Simulation summary

When GdPdBi (F-43m) is measured, a = 6.68 Å (single crystal, XRD on crystal facets). We ran optB86b-vdW on GdPdBi (F-43m) and found that its lattice parameter a is 6.716 Å.

In experiments on Th2Se5 (Pbcn), a = 7.922, b = 10.716, c = 7.938 Å (diffraction, on the paper's own axes). When Th$_{2}$Se$_{5}$ (Pbcn) is calculated with BEEF-vdW, the lattice parameter a is 8.073 Å, the unit-cell parameter b is 10.803 Å and the lattice parameter c is 8.077 Å.

In experiments on Ag3VO4 (C2/c), a = 10.176, b = 4.978, c = 10.214 Å (single crystal, 100 K, single-crystal X-ray diffraction, on the paper's own axes). When Ag$_{3}$VO$_{4}$ (C2/c) is calculated with optB86b-vdW, the lattice parameter a is 9.953 Å, the unit-cell parameter b is 5.046 Å, the lattice parameter c is 10.129 Å and the lattice parameter β is 115.19 deg.

In experiments on RbPSe6 (Pca21), a = 11.776, b = 6.858, c = 11.46 Å (293 K, diffraction, on the paper's own axes). We ran r²SCAN+rVV10 on RbPSe6 (Pca21) and found that its lattice parameter a is 11.792 Å, its unit-cell parameter b is 6.852 Å and its lattice parameter c is 11.414 Å.

As measured, Sr2(VO)3(SeO3)5 (Pnma) has a = 16.921, b = 10.644, c = 9.059 Å (293 K, diffraction, on the paper's own axes). We ran LAK on Sr$_{2}$(VO)$_{3}$(SeO$_{3}$)$_{5}$ (Pnma) and found that its lattice parameter a is 16.929 Å, its unit-cell parameter b is 10.718 Å and its lattice parameter c is 9.123 Å.

Experimentally, Ta2AlC (P63/mmc) has a = 3.07, c = 13.8 Å (MAX phase). We ran r²SCANh on 211 MAX phase Ta$_{2}$AlC and found that its lattice parameter a is 3.077 Å and its lattice parameter c is 13.878 Å.

When Tl$_{2}$Hg$_{3}$S$_{4}$ (C2/c) is calculated with GGA-PBEsol, the lattice parameter a is 11.507 Å, the unit-cell parameter b is 6.687 Å, the lattice parameter c is 12.959 Å and the lattice parameter β is 114.79 deg.

Experiment gives LaS (Fm-3m) a = 5.84 Å (rock-salt). When rock-salt LaS (Fm-3m) is calculated with GGA-PBEsol, the lattice parameter a is 5.804 Å.

As measured, ZnS2 (Pa-3) has a = 5.954 Å (pyrite, synthesized under high pressure). We ran LAK on pyrite-type ZnS$_{2}$ and found that its lattice parameter a is 6.031 Å.

Experiment gives KHF2 (I4/mcm) a = 5.68, c = 6.82 Å (F5_2 type). We ran HSEsol on α-KHF$_{2}$ and found that its lattice parameter a is 5.595 Å and its lattice parameter c is 6.719 Å.

When Sb$_{5}$O$_{7}$I (P2$_{1}$/c) is calculated with revPBE+D3, the lattice parameter a is 6.732 Å, the unit-cell parameter b is 12.483 Å, the lattice parameter c is 13.326 Å and the lattice parameter β is 121.19 deg.

Experiment gives ZnGeAs2 (I-42d) a = 5.672, c = 11.153 Å (chalcopyrite, 298 K). We ran revPBE+D3 on chalcopyrite ZnGeAs2 (I-42d) and found that its lattice parameter a is 5.640 Å and its lattice parameter c is 11.136 Å.